Simulation summary

Compound & Space group & System & Functional & Remark & Result & measured \\
\hline
Rb2KTaOS3 & Cm & gap: HSE06, wavelength: 1064, thickness: 500 & an independent-particle absorption spectrum (r2SCAN, shifted to HSE06's gap) & - & calculated absorption onset relative to the band gap 0.01 eV; polarization anisotropy of the absorption onset 0.46 eV; α at λ = 1064 nm 0.00 per μm; theoretical maximum solar cell efficiency for a film 500 nm thick 0.0 %; Abbe value 18.1 & - \\
AsLa$_{4}$P$_{3}$ & Pm$\bar{3}$m & temperature: 300 & scattering in proportion to the density of states in PBEsol with spin-orbit coupling & - & Seebeck coefficient S at 300 K and zero doping for a scattering rate proportional to the density of states -53 μV K⁻¹ & - \\
ReTc & Pmma & - & isotropic Eliashberg theory in PBEsol & - & superconducting transition temperature from isotropic Eliashberg theory 7.2 K & - \\
CuScSe$_{2}$ & C2/m & - & r²SCAN & - & static ε$_{r}$ 18 & - \\
AlCH & P4/nmm & - & rev-vdW-DF2 & - & cell volume per atom 11 Å³ per atom & - \\
FeP$_{2}$S & P$\bar{1}$ & spin-unpolarized & r²SCAN & - & calculated smallest direct band-gap energy E$_{g}$,dir 0.10 eV & - \\
Ge$_{3}$NaP$_{3}$ & Pmc2$_{1}$ & - & r2SCAN+rVV10 & - & cell volume per atom 22 Å³ per atom & volume = 22.51 Å³/atom (93 K, diffraction) \\
Ga$_{2}$Mg$_{2}$N$_{4}$Sr & Cm & - & HSE & - & calculated electronic band gap 3.0 eV & - \\
Li4SrAs2 & R-3m & - & HSE & - & calculated electronic band gap 1.5 eV & - \\
BBi$_{3}$O$_{9}$Te & P6$_{3}$ & - & r²SCAN & - & density ρ 7.67 g/cm³; energy relative to the most stable decomposition products -25 meV/atom; atomisation energy per atom 4.47 eV per atom & - \\
LiNiGa2 & Fm-3m & - & a learned potential, Reuss's bound at 300 K, on a structure that the potential relaxed and DFT didn't & - & Reuss bulk modulus at 300 K from a machine-learning interatomic potential 88.1 GPa & - \\
Br$_{6}$Ca$_{2}$Hg & P$\bar{3}$1m & - & GGA-PBE & - & cell volume per atom 32 Å³ per atom & - \\
xenotime-type LaO$_{4}$P & - & - & r²SCAN & - & formation energy -3.3 eV per atom & LaO4P (P21/c): formation enthalpy = -1994 kJ/mol, or -3.445 eV/atom (powder, 298 K, oxide melt solution calorimetry) \\
anticotunnite Mg$_{2}$Si & - & - & r²SCAN & - & R(58.4 nm) from TDDFT 1.4 %; R(30.4 nm) from TDDFT 0.02 %; attenuation length at a wavelength of 58.4 nm from time-dependent DFT 189.5 nm; attenuation length at a wavelength of 30.4 nm from time-dependent DFT 613.6 nm; ratio of the absorption depth at 30.4 nm to that at 58.4 nm 3.2 & - \\
MgO$_{6}$Ti$_{2}$Zn & R3 & wavelength: 1550 & at 1550 nm, r2SCAN carried to HSE06's gap by Miller's rule & - & largest effective NLO coefficient among phase-matching directions at 1550 nm 2.18 pm/V; squared phase-matched non-linear coefficient over refractive index cubed at 1550 nm 0.48 pm²/V²; powder SHG coefficient at 1550 nm 7.24 pm/V; maximum SHG coefficient d for all-parallel polarizations at 1550 nm 15.63 pm/V & - \\
Ge$_{2}$Li$_{3}$MgPd$_{2}$ & I$\bar{4}$2d & - & r²SCAN & - & formation energy -0.5 eV per atom & - \\
Br$_{2}$H$_{3}$NSn & Cm & - & r2SCAN+rVV10 & - & density ρ 3.73 g/cm³; energy relative to the most stable decomposition products -13 meV/atom; atomisation energy per atom 3.23 eV per atom & - \\
Al$_{2}$Mg$_{6}$Pt & P$\bar{6}$2m & - & r²SCAN & - & calculated electronic band gap 0.0 eV & - \\
F$_{3}$Rb & R$\bar{3}$m & - & r2SCAN+rVV10 & without LO-TO splitting & ω$_{max}$(Γ) 473 cm^-1 & - \\
Br$_{3}$CsIn & Fm$\bar{3}$m & - & DD-r2SCANH with spin-orbit coupling & - & difference between the lowest direct and fundamental band gaps (E$_{dir}$ − E$_{g}$) in DD-r2SCANH 0.74 eV & - \\
LuAgSe2 & I41md & - & HSE & - & calculated electronic band gap 1.4 eV & - \\
Pb$_{4}$STe$_{3}$ & Pm$\bar{3}$m & - & r2SCAN+rVV10 & - & calculated electronic band gap 0.2 eV & - \\
Hg$_{26}$Pb$_{15}$Se$_{11}$ & P4/mmm & - & r²SCAN & - & total magnetic moment per atom 0.0 μB per atom & - \\
BeC$_{4}$Ti$_{2}$V$_{2}$ & P3m1 & - & r²SCAN & - & density ρ 5.17 g/cm³; energy relative to the most stable decomposition products 75 meV/atom; atomisation energy per atom 6.55 eV per atom; Fermi-level density of states 0.36 per eV per atom & - \\